Computed values

Compound & Space group & System & Method & Remark & Calculated energy band gap [eV] & experimental value \\
\hline
ilmenite-type SnMgO$_{3}$ & - & - & HSE06 & - & 4.60 & SnMgO3 (phase not stated): optical gap 3.38 eV (film, direct allowed, spray-deposited from 1:1 Mg:Sn solution, annealed at 500 C, Tauc plot) \\
Li5NI2 & Immm & - & HSE06 & - & 3.50 & - \\
monoclinic Hf$_{5}$Cs$_{2}$O$_{11}$ & No. 12 & - & r²SCANh & - & 5.04 & - \\
monoclinic K$_{2}$COS$_{2}$·2H$_{2}$O & No. 5 & - & GW (G₀W₀@HSE06) & - & 5.96 & - \\
monoclinic OsO$_{5}$P & No. 15 & - & r2SCAN & - & 0.69 & - \\
orthorhombic ordered Mg$_{0.75}$Zn$_{0.25}$O & No. 65 & - & r²SCANh & - & 5.23 & - \\
monoclinic AlZnNaN$_{2}$ & No. 11 & - & r²SCANh & - & 2.23 & - \\
tetragonal Nd$_{4}$Li$_{5}$C & No. 107 & - & r²SCAN+rVV10 & 4f levels left out & 0.00 & - \\
orthorhombic Mo$_{2}$SiS$_{6}$ & No. 39 & - & HSE06 & - & 2.01 & - \\
tetragonal Mg$_{2}$BaN$_{2}$ & No. 139 & - & r²SCAN+rVV10 & - & 1.76 & - \\
monoclinic VO$_{2}$ & No. 12 & - & r2SCAN & - & 0.09 & VO2 (phase not stated): band gap 0.6 eV (insulating phase) \\
tetragonal BeRh$_{5}$Sc$_{2}$B$_{2}$ & No. 127 & - & PBE & - & 0.00 & - \\
monoclinic MoVKO$_{6}$ & No. 4 & - & HSE06 & - & 3.80 & - \\
tetragonal VLiO$_{2}$F$_{2}$ & No. 109 & - & HSE06 & - & 2.91 & - \\
cubic HfCu$_{3}$NaSe$_{4}$ & No. 215 & - & HSE06 & - & 2.43 & - \\
orthorhombic MoZn$_{3}$N$_{4}$ & No. 31 & - & HSE06 & - & 3.40 & - \\
orthorhombic BiLuO$_{2}$Se & No. 63 & - & r²SCAN+rVV10 & - & 1.69 & - \\
SrEuSe4 & P4/nbm & - & r2SCAN & - & 0.00 & - \\
monoclinic ScTb$_{3}$S$_{6}$ & No. 12 & - & HSE06 & 4f levels left out & 1.48 & - \\
hexagonal Nb$_{2}$SrO$_{6}$ & No. 193 & - & DD-r²SCANH with spin-orbit coupling & - & 6.25 & Nb2SrO6 (P21/c): band gap 4.18 eV (powder, UV-vis diffuse reflectance absorption edge) \\
orthorhombic Mg$_{3}$GeS$_{4}$ & No. 65 & - & HSE06 & - & 2.27 & - \\
tetragonal TiCu$_{2}$Cs$_{2}$Se$_{4}$ & No. 132 & - & r²SCAN+rVV10 & - & 1.55 & - \\
SrHfF6 & Fm-3m & - & DD-r²SCANH with spin-orbit coupling & - & 13.61 & - \\
triclinic Pb$_{3}$Cs$_{4}$P$_{4}$S$_{15}$ & No. 1 & - & r2SCAN & - & 2.32 & - \\
orthorhombic PaPS & No. 65 & spin polarization neglected & r²SCAN+rVV10 & - & 0.00 & - \\
S3O5F6 & P1 & - & r²SCAN+D4 & - & 4.70 & - \\
orthorhombic BiBaNa & No. 62 & - & HSE06 & - & 1.13 & - \\
trigonal TiLaAsO$_{6}$ & No. 149 & - & HSE06 & - & 4.47 & - \\
Mg3Ta6O11 & P-3m1 & - & PBE & - & 0.41 & - \\
LuOs2B2 & Fdd2 & no spin & r2SCAN & - & 0.00 & - \\
orthorhombic HfZrAs2Br2 & #25 & - & HSE06 & - & 0.42 & - \\
RhF6 & Im-3m & - & HSE06 & - & 3.08 & - \\